L12 CoPt₃ by r2SCAN => site magnetic moment (max.) 2.30 μB, saturation magnetisation μ_0M_s 0.62 T, abs((N_↑ − N_↓)/(N_↑ + N_↓)) at E_F 8 %, FM stabilisation energy against the most favourable competing order 50 meV per magnetic atom [expt.: ordered moment 1.64 μB (for Co, polarized neutron diffraction), saturation magnetisation 0.377 T]
SrAg [Pnma] by r2SCAN => cell volume per atom 31.6 Å3/atom [expt.: volume 31.64 Å³/atom (diffraction)]
beta-MgMoO₄(001) [C2/m], slab: large by the study of adsorption in HSE06+D4 (starting from r²SCAN's structures) => ΔE_ads(CO) at the HSE06-D4 level -0.63 eV
Ba₃Fe₃TaSi₂O₁₄ [P321] by HSE06 => E_f -2.69 eV per atom
intermetallic TiFe(210) [Pm3̄m], no spin by r2SCAN => surface energy 3.21 J/m^2
AlS [P63/mmc] by HSE06 => calculated smallest direct gap 3.16 eV
Cs₁₂SrHg₁₁Sb₁₂Se₃₆ [Cm] by HSE06 => cell volume per atom 35.2 Å3/atom
niobium chromium carbide (Nb₂Cr₂C₃) [C2/m], (001)-oriented surface, no spin by PBEsol => surface energy 2.57 J/m^2
intermetallic Ca₂Pd₃(011) [Immm] by r2SCAN => work function φ 2.94 eV
La₂PS [R3̄m] by r²SCAN+rVV10 => density 5.35 g cm⁻³, energy above the lowest-energy combination of other phases -4 meV atom⁻¹, E_coh per atom 5.97 eV per atom, DOS at the Fermi level 0.36 per eV per atom
Ga2GeTe [I-42d], neutral Te vacancy, Te-rich by r2SCAN => formation enthalpy 3.28 eV
ordered Zr₀.₅Ti₀.₅Se₂ [P2/m], scheme: MBD-FI, parts: layers by the tool for HSE06 with many-body dispersion => E_exf (HSE06, no dispersion) -2.4 meV/Å^2
MgCd4Te5 [R3m] by r²SCAN+rVV10 => shear modulus 13 GPa, elastic modulus 36 GPa
Li3TiV2O6 [C2/m] by r2SCAN => cell volume per atom 8.9 Å3/atom
thallium zinc fluoride (TlZnF₃) [Pm3̄m] by a hybrid's calculation of manganese's light (HSE06 ΔSCF on r²SCAN+U's structure, scaled to measurement) => photon energy of Mn(II) emission 2.248 eV
CaAu6Bi2 [P3m1] by r2SCAN (remark: with spin-orbit coupling) => energy above the lowest-energy combination of other phases 44 meV atom⁻¹
eta-carbide-type W₃Fe₃N by r2SCAN => magnetic moment 1.15 μB/atom [expt.: saturation moment per atom 0.326 μB (eta-6 carbide type, polycrystal, 5 K, SQUID magnetometry)]
Dy3BiO3 [C2/m] by r2SCAN (remark: 4f moments left out) => magnetic moment 0.00 μB/atom
hafnium tungsten oxide (HfWO₄) [P1̄], (110)-oriented surface by r2SCAN => surface energy 1.67 J/m^2
intermetallic NiCd₂In [P6₃/mmc] by r²SCAN+rVV10 => shear modulus 35 GPa, elastic modulus 92 GPa
CuAu-ordered CuAlSe₂ by r2SCAN => E_f -0.74 eV per atom
lithium palladium silicide (LiPdSi) [P6₃/mmc], (101̄2)-oriented surface by r2SCAN => work function φ 4.11 eV
intermetallic TmCuPb [P6₃mc] by PBEsol => cell volume per atom 21.0 Å3/atom
Sr2CuFeO6 [Fm-3m] by r2SCAN => cell volume per atom 11.1 Å3/atom